Simulation summary

At the DFT (r2SCAN) level, Cd2 O1 S1 (space group Cmc21) shows a cell volume per atom of 19 A^3/atom. According to DFT (r2SCAN), Ba2HfTiO6 (space group P4mm) has a cell volume per atom of 14 A^3/atom. At the DFT (r2SCAN) level, Co1 Se4 Ti2 (space group C2/m) shows a cell volume per atom of 19 A^3/atom. At the DFT (r2SCAN) level, Mo3 W1 (space group Fm-3m) shows a cell volume per atom of 16 A^3/atom. According to DFT (r2SCAN), In2 O6 W1 (space group P42/mnm) has a cell volume per atom of 12 A^3/atom. According to DFT (r2SCAN), N3 O1 Ti4 (space group Pm-3m) has a cell volume per atom of 10 A^3/atom. According to DFT (r2SCAN), Ag1 Au1 O2 (space group P21/c) has a cell volume per atom of 14 A^3/atom. At the r2SCAN+rVV10 level, Ba4SnTe5 (space group I4) shows a cell volume per atom of 41 A^3/atom. At the DFT (r2SCAN) level, Ge1 P3 (space group R-3m) shows a cell volume per atom of 18 A^3/atom. In experiments on Ge1 P3 (R-3m), the volume is 17.81 Å³/atom (diffraction). At the DFT (r2SCAN) level, Cd1 Cu2 Ge1 S3 Te1 (space group Cm) shows a cell volume per atom of 22 A^3/atom. At the DFT (r2SCAN) level, Ba4SrAu2O8 (space group I4/mmm) shows a cell volume per atom of 17 A^3/atom. According to r2SCAN+rVV10, In1 K2 Na1 P2 (space group Ibam) has a cell volume per atom of 27 A^3/atom. Experimentally, it has a volume of 27.34 Å³/atom (diffraction). At the r2SCAN+rVV10 level, Bi2 Ca1 O4 (space group C2/m) shows a cell volume per atom of 17 A^3/atom. According to DFT (r2SCAN), As1 Ce1 Mn1 O1 (space group P4/nmm) has a cell volume per atom of 19 A^3/atom. At the r2SCAN+rVV10 level, rock-salt NaBr (space group Fm-3m) shows a cell volume per atom of 26 A^3/atom. In the lab, NaBr (Fm-3m) shows a volume of 26.64 Å³/atom (diffraction). At the DFT (r2SCAN) level, ThO2 (space group Fm-3m) shows a cell volume per atom of 15 A^3/atom. As measured, it has a volume of 14.57 Å³/atom (diffraction).